Computed values

According to PBEsol, trigonal WV2N3 in P3 ((0001) in-plane biaxial strain of +2%) has a volume per atom of 10 Å^3/atom. At the HSE06 level, Ta6FeBi2 in P-62m shows a volume per atom of 19 Å^3/atom. At the PBEsol level, orthorhombic GaAgTe2 in Ima2 shows a volume per atom of 30 Å^3/atom. In the lab, GaAgTe2 (I-42d) shows a volume of 29.51 Å³/atom (diffraction). According to PET-OMat-S+D3(BJ) (machine-learned potential), tetragonal Cs2SCl2Br4 in I4/mmm has a volume per atom of 33 Å^3/atom. According to PBEsol, rhombohedral AgAsSeS in R3m has a volume per atom of 19 Å^3/atom. At the r²SCAN level, cubic ordered PdSi1.5Ge0.5 in Pn-3m shows a volume per atom of 17 Å^3/atom. At the PET-MAD-S 1.6 (machine-learned potential) level, monoclinic ordered LiAuSe0.5S0.5 in C2/m ((010) in-plane biaxial strain of +0.5%) shows a volume per atom of 24 Å^3/atom. According to PBEsol, CdZnGe2As4 in I-4 (-0.8% uniaxial strain along [001]) has a volume per atom of 24 Å^3/atom. According to MACE-MPA-0 (machine-learned potential), cubic Y4P3Bi in Pm-3m has a volume per atom of 25 Å^3/atom. According to OFR2, trigonal Ac2O3 in P-3m1 has a volume per atom of 18 Å^3/atom. When it is measured, the volume is 18.16 Å³/atom (diffraction). According to r²SCAN, orthorhombic Ga2MgGeN4 in Amm2 has a volume per atom of 12 Å^3/atom. At the rSCAN level, rhombohedral BaB2HfO6 in R-3 shows a volume per atom of 13 Å^3/atom. In the lab, BaB2HfO6 (R3c) shows a volume of 13.00 Å³/atom (295 K, diffraction). At the MACE-MPA-0 (machine-learned potential) level, AlB4Sb3As2 in R3m shows a volume per atom of 18 Å^3/atom. According to PBEsol+D3(BJ), tetragonal Ba5Sb2OS in P4/mmm has a volume per atom of 34 Å^3/atom. According to r²SCAN, LaOs2Ga2C in P4/mmm has a volume per atom of 16 Å^3/atom. At the r²SCAN+D3(BJ) level, triclinic CH8N4O4Te in P-1 shows a volume per atom of 9 Å^3/atom.